Calculated properties

rock-salt RbH (Fm-3m) / PBEsol / atomic volume: 26 Å^3/atom [experiment: volume = 27.35 Å³/atom (298 K, diffraction)]
rhombohedral InN2Sc (#160) / PBEsol / atomic volume: 15 Å^3/atom
tetragonal CN3Zr4 (#123) / r²SCAN / atomic volume: 12 Å^3/atom
rhombohedral NaInO2 (sodium indate) (#166) / LDA / atomic volume: 12 Å^3/atom
zinc-blende mercuric selenide / LDA / atomic volume: 28 Å^3/atom [experiment: volume = 27.98 Å³/atom (diffraction)]
cubic CaF6Sn (#225) / PET-MAD-S 1.6 (machine-learned potential) / atomic volume: 19 Å^3/atom
GaBAsSb (R3m) / PBEsol / atomic volume: 20 Å^3/atom
trigonal AgRhRu2 (#156) / PBE / atomic volume: 15 Å^3/atom
tetragonal LiPSn (#129) / PBEsol / atomic volume: 21 Å^3/atom
body-centered cubic metallic lithium, ε_biax = -1.5% in the (111) plane / LDA / atomic volume: 18 Å^3/atom [experiment: unstrained Li (Im-3m): volume = 21.63 Å³/atom (293 K, diffraction)]
Heusler AlPd2Zr (#225) / EAM (force field) / atomic volume: 18 Å^3/atom
hexagonal TiS (titanium(II) sulfide) (#187) / revTPSS / atomic volume: 15 Å^3/atom [experiment: TiS (R-3m): volume = 14.86 Å³/atom (diffraction)]
hexagonal AsMo2Sb (#187) / PBEsol+SOC / atomic volume: 17 Å^3/atom
fluorite-type nickel disilicide, at 10 GPa / CHGNet 0.3.0 (machine-learned potential) / atomic volume: 12 Å^3/atom [experiment: NiSi2 (Fm-3m) at ambient pressure: volume = 13.17 Å³/atom (diffraction)]
trogtalite (cobalt diselenide) / PBE / atomic volume: 17 Å^3/atom [experiment: volume = 16.76 Å³/atom (diffraction)]
rock-salt lead(II) selenide (#225), -3% [001] uniaxial strain / LDA / atomic volume: 26 Å^3/atom [experiment: unstrained PbSe (Fm-3m): volume = 28.71 Å³/atom (diffraction)]